Task: estimate the HSE06 result for AgAu3Se2 (silver gold selenide) (space group R-3m, rhombohedral).
Answer: volume 58.5 Å³ per atom

Task: estimate the r2SCAN result for NaSrSb (sodium strontium antimonide) (space group F-43m, cubic).
Answer: volume 37.1 Å³ per atom

Q: What does r2SCAN give for CuAu7 intermetallic (space group C2/m, monoclinic)?
A: The volume is 17.1 Å³ per atom.

Task: estimate the HSE06 result for Ba4PbTe4S (space group R3m, rhombohedral).
Answer: calculated least direct gap 2.56 eV

Task: estimate the r2SCAN result for RbMnIO6 (space group P312, trigonal).
Answer: largest atomic moment 2.49 μB, magnetisation 0.00 T and lead of parallel spins over the best other order -3 meV per magnetic atom

Q: What does PBEsol+DMFT at 600 K with U = 5.8 eV, paramagnetic give for CrThS3 (chromium thorium sulfide) (space group Pnma, orthorhombic) (u: 5.8, double counting: following, kelvin: 600)?
A: The paramagnet's gap by DMFT is 0.6 eV, the paramagnet's largest lasting local moment along one axis by DMFT is 3.9 μB and the largest instantaneous local moment along one axis by DMFT is 4.00 μB.

Q: What does HSE06 give for Hf3Pt4Sb4 (hafnium platinum antimonide) (space group I-42m, tetragonal)?
A: The calculated band gap is 1.28 eV.

Task: estimate the r²SCAN+D4 result for GaGeI3Br2 (space group P-1, triclinic) (spin polarization neglected).
Answer: calculated least direct gap 2.58 eV

Q: What does r2SCAN give for USb2 (space group P4/nmm)?
A: The net moment is 0.00 μB per atom.

Q: What does r2SCAN give for La2PtCuSb4 (space group I-42m) (no spin)?
A: The density is 8.23 g/cm³, the cohesive energy is 4.32 eV/atom and the states at Fermi level is 0.40 per eV per atom.

Q: What does PBE give for Sr2CuFe2N3 (strontium copper iron nitride) (space group C2/c, monoclinic)?
A: The calculated band gap is 0.00 eV.

Q: What does r²SCAN+rVV10 give for RbLi2Br3 (rubidium lithium bromide) (space group Cmc21, orthorhombic)?
A: The energy of formation is -1.79 eV per atom.

Q: What does r2SCAN give for CaMg4O5 (calcium magnesium oxide) (space group R-3m, rhombohedral)?
A: The energy of formation is -2.96 eV per atom.

Q: What does r²SCAN+U+rVV10 give for MnV3O(OH)10·H2O (space group Pc, monoclinic)?
A: The energy of formation is -1.58 eV per atom.

Task: estimate the r²SCAN+D4 result for Si4H9Cl5 (space group P1).
Answer: calculated band gap 3.59 eV

Q: What does HSE06 give for Cs3CuPb2Ge2 (cesium copper lead germanide) (space group Pmmn, orthorhombic)?
A: The calculated least direct gap is 1.19 eV.

Task: estimate the r²SCAN+rVV10 result for TlCuSb2Te4 (space group Cmc21).
Answer: energy of formation -0.14 eV per atom

Q: What does r²SCAN+U+rVV10 give for MnTaO4 (space group P-1)?
A: The calculated least direct gap is 1.30 eV.

Q: What does r²SCAN+rVV10 give for InCl (space group R3)?
A: The net moment is 0.00 μB per atom.

Q: What does r2SCAN give for Na3Sc3C2Cl4 (space group P-3m1)?
A: The bulk modulus is 65 GPa.

Task: estimate the r²SCAN+D4 result for C2ONSF (space group Pnma).
Answer: volume 15.5 Å³ per atom
In the lab, it shows a volume of 16.34 Å³/atom (293 K, diffraction).

Q: What does r²SCAN+rVV10 give for Mn2TaAs2F3 (space group Cm, monoclinic)?
A: The largest atomic moment is 3.79 μB, the magnetisation is 0.00 T and the lead of parallel spins over the best other order is -301 meV per magnetic atom.

Task: estimate the r2SCAN result for CuIn2PN4 (space group I-4, tetragonal).
Answer: energy of formation -0.16 eV per atom

Task: estimate the r2SCAN result for Ni3CuAlSi3 (nickel copper aluminum silicide) (space group Pmm2, orthorhombic).
Answer: bulk modulus 166 GPa

Q: What does PBEsol+DMFT at 600 K with J = 0.5 eV give for LaNiO3 (space group R-3c) (j: 0.5, double counting: following, kelvin: 600)?
A: The magnetic ions' share of the states at the poorer edge of the gap by DMFT, taken as 0 if there is no gap or a wide band sets it is 0.0 %.

Task: estimate the diffusion Monte Carlo on cohesion (with LDA's fixed nodes) result for SeO2 (space group Ama2).
Answer: cohesive energy by diffusion Monte Carlo 3.32 eV per atom

Q: What does GW (G0W0@r²SCAN) give for BaSi2S5 (space group Fd-3m, cubic) (start: r²SCAN)?
A: The calculated band gap is 4.61 eV.

Q: What does r²SCAN+rVV10 give for antifluorite Li2S (space group Fm-3m)?
A: The energy of formation is -1.51 eV per atom.
As measured, it has a formation enthalpy of -447 kJ/mol (cubic).

Task: estimate the r²SCAN+U+rVV10 result for WOF4 (space group I4, tetragonal).
Answer: net moment 0.00 μB per atom

Task: estimate the r2SCAN result for Na2MnRhP2 (sodium manganese rhodium phosphide) (space group P4/nmm, tetragonal).
Answer: energy of formation -0.70 eV per atom

Q: What does HSE06 give for Lu2Hf5O13 (lutetium hafnium oxide) (space group C2, monoclinic)?
A: The calculated least direct gap is 5.83 eV, the density is 10.17 g/cm³ and the energy above competing phases is 51 meV/atom.

Q: What does r²SCAN+rVV10 give for rhombohedral CsGeCl3 (space group R3m, rhombohedral)?
A: The energy of formation is -1.60 eV per atom.